{"compound": "CdBrI", "system": "freestanding sheet, biaxially strained in plane by -0.8%", "method": "PBE0@PBE", "remark": "doubtful", "ionisation energy [eV]": 7.36}
{"compound": "YGaN₂", "space_group": "P4̄m2, No. 115", "system": "uniaxial [001] strain of +1.5%, laterally clamped", "method": "HSE06@PBE", "computed bandgap energy [eV]": 1.49}
{"compound": "GeMo₃C₃Sn", "space_group": "P3m1, No. 156", "method": "GGA-PBE", "crystallographic density D_x [g cm⁻³]": 6.781, "mean nearest-neighbour distance [angstrom]": 2.096, "lattice parameter a [angstrom]": 3.492, "c [angstrom]": 11.95, "mean first-shell distance at the Mo site [angstrom]": 2.036}
{"compound": "Li₂AlBZrO₆", "space_group": "R3m, No. 160", "method": "MACE-MPA-0 (machine-learned potential)", "remark": "without LO-TO splitting", "highest phonon wavenumber at q = 0 (without LO–TO splitting) [cm-1]": 1085}
{"compound": "Ta₂Nb₄AsP₅", "space_group": "Imm2, No. 44", "method": "PET-OMAD-S (machine-learned potential)", "compression modulus [GPa]": 181}
{"compound": "PdAuAg₂", "space_group": "Pmm2, No. 25", "system": "(001) biaxial strain, ε = -3%", "method": "GGA-PBEsol", "remark": "doubtful: the k-mesh, or the interpolation on it, may be too coarse", "density of states within about 0.2 eV of the Fermi energy [states/eV per atom]": 0.297, "avg. Fermi velocity v_F [10⁵ m/s]": 9.379}
{"compound": "Li₂TiWO₆", "space_group": "P4/m, No. 83", "system": "in the Li₂SnWO₆ lattice", "method": "r²SCAN", "conduction-band effective mass [m0]": 0.52}
{"compound": "2H-AlN", "method": "DFT-LDA", "Debye temperature from elastic constants [K]": 942.0, "expt.": "Debye temperature = 966 K (single crystal, from elastic constants, average of measured single-crystal elastic constants)"}
{"compound": "delafossite CuInO₂", "method": "GGA-PBE", "computed E_g (direct) [eV]": 0.775}
{"compound": "LiSbHf2O6", "space_group": "I-42m", "method": "MACE-MPA-0 (machine-learned potential)", "mean atomic volume [Å³ per atom]": 13.1}
{"compound": "KAgGeS₃", "space_group": "P2₁, No. 4", "method": "GGA-PBE", "remark": "doubtful", "hole effective mass m_h* harmonically averaged over directions [m0]": 2.684}
{"compound": "Nb3TaO8", "space_group": "C222", "system": "+0.75% shear strain between [100] and [001]", "method": "GGA-PBEsol", "density of states within about 0.4 eV of the Fermi energy [states/eV per atom]": 0.205, "total energy per atom referenced to zero strain [meV atom⁻¹]": 0.084, "shear stress [GPa]": 1.151}
{"compound": "ZrNBr", "space_group": "Pmmn, No. 59", "method": "PBE+D3(BJ)", "remark": "without LO-TO splitting", "highest phonon wavenumber at q = 0 (without LO–TO splitting) [cm-1]": 644}
{"compound": "CoNi₄Si₁₀", "space_group": "Immm, No. 71", "system": "(100) biaxial strain, ε = -1%", "method": "PET-OMat-S (machine-learned potential)", "total energy per atom referenced to zero strain [meV atom⁻¹]": 1.861, "avg. in-plane stress (+ = tension) [GPa]": -2.245}
{"compound": "BaSrNb₂O₆", "space_group": "Fm3̄m, No. 225", "system": "in the BaSrTi₂O₆ lattice", "method": "GGA-PBEsol", "density of states within about 0.2 eV of the Fermi energy [states/eV per atom]": 0.229}
{"compound": "SnSi₁₁", "space_group": "P4̄m2, No. 115", "system": "(001) biaxial strain, ε = +3%", "method": "GGA-PBEsol", "mean atomic volume [Å³ per atom]": 21.8}
{"compound": "LiFe₆Ge₃Si", "space_group": "R3m, No. 160", "system": "uniaxially strained by -2.4% along [0001]", "method": "GGA-PBE", "density of states within about 0.4 eV of the Fermi energy [states/eV per atom]": 0.764, "spin polarization P close to the Fermi level [%]": -52.31, "max. atomic spin moment m_s [μ_B]": 1.601, "total energy per atom referenced to zero strain [meV atom⁻¹]": 4.381, "σ (uniaxial, tension positive) [GPa]": -5.197}
{"compound": "Sc₃Ga₂N₅", "space_group": "C2/m, No. 12", "system": "(001) biaxial strain, ε = -1.5%", "method": "GGA-PBEsol", "lattice parameter a [angstrom]": 9.545, "unit-cell parameter b [angstrom]": 4.371, "c [angstrom]": 6.770, "crystallographic density D_x [g cm⁻³]": 5.504, "mean nearest-neighbour distance [angstrom]": 2.088, "shortest Ga–neighbor distance in the first coordination shell [angstrom]": 2.038}
{"compound": "CuBiSbCl", "space_group": "R3m, No. 160", "system": "at 1 GPa", "method": "DFT-LDA", "remark": "doubtful: the gap is so narrow that the bands may be inverted", "conduction-band effective mass [m0]": 0.24}
{"compound": "MgMnOS", "space_group": "Cm, No. 8", "system": "uniaxially strained by +3.6% along [100]", "method": "B3LYP", "max. atomic spin moment m_s [μ_B]": 4.348}
{"compound": "HfSn₃O₈", "space_group": "Cmmm, No. 65", "system": "at 1.5 GPa", "method": "HSE", "computed bandgap energy [eV]": 2.43}
{"compound": "CuInGeSe₄", "space_group": "I4̄, No. 82", "system": "(001) biaxial strain, ε = -1%", "method": "GGA-PBEsol", "remark": "doubtful", "avg. in-plane stress (+ = tension) [GPa]": -0.300}
{"compound": "Ni₂ZnGe", "space_group": "Fm3̄m, No. 225", "system": "at 1.5 GPa", "method": "GGA-PBE", "mean atomic volume [Å³ per atom]": 12.2}
{"compound": "Hg₂AsBr", "space_group": "P3m1, No. 156", "method": "PET-OMAD-S (machine-learned potential)", "lowest zone-center optical phonon frequency (negative if imaginary) [cm-1]": 41.93}
{"compound": "face-centered cubic Ni", "method": "GGA-PBEsol", "net magnetization [μB per atom]": 0.62, "expt.": "saturation moment per atom = 0.6 μB (fcc)"}
{"compound": "Zr3Si3P8", "space_group": "P-6", "system": "at 20 GPa", "method": "GGA-PBEsol", "mean atomic volume [Å³ per atom]": 14.6}
{"compound": "CoAl", "space_group": "P213", "system": "+1% uniaxial strain along [001]", "method": "r²SCAN", "total energy per atom referenced to zero strain [meV atom⁻¹]": 1.070, "σ (uniaxial, tension positive) [GPa]": 2.806}
{"compound": "GeSi₂C₂Sn", "space_group": "P3m1, No. 156", "method": "SevenNet-0 (machine-learned potential)", "modulus of rigidity (Hill average) [GPa]": 45.56, "VRH-averaged elastic modulus E [GPa]": 119.5, "elastic stiffness constant C11 [GPa]": 179.3, "elastic stiffness constant C12 [GPa]": 90.68, "elastic stiffness constant C13 [GPa]": 56.23, "elastic stiffness constant C33 [GPa]": 187.9}
{"compound": "WReS₃Te", "system": "freestanding sheet", "method": "r²SCAN", "density of states within about 0.2 eV of the Fermi energy [states/eV per atom]": 0.499}
{"compound": "fcc In", "method": "GGA-PBEsol", "mean atomic volume [Å³ per atom]": 25.6, "expt.": "In (I4/mmm): volume = 26.02 Å³/atom (diffraction)"}
{"compound": "Sr₂SeSO₂", "space_group": "R3m, No. 160", "method": "SevenNet-l3i5 (machine-learned potential)", "lowest zone-center optical phonon frequency (negative if imaginary) [cm-1]": 63.29}
{"compound": "Li4Mg", "space_group": "C2/m", "system": "+3% biaxial strain in the (001) plane", "method": "rev-vdW-DF2", "density of states within about 0.2 eV of the Fermi energy [states/eV per atom]": 0.484, "total energy per atom referenced to zero strain [meV atom⁻¹]": 4.111, "avg. in-plane stress (+ = tension) [GPa]": 1.052}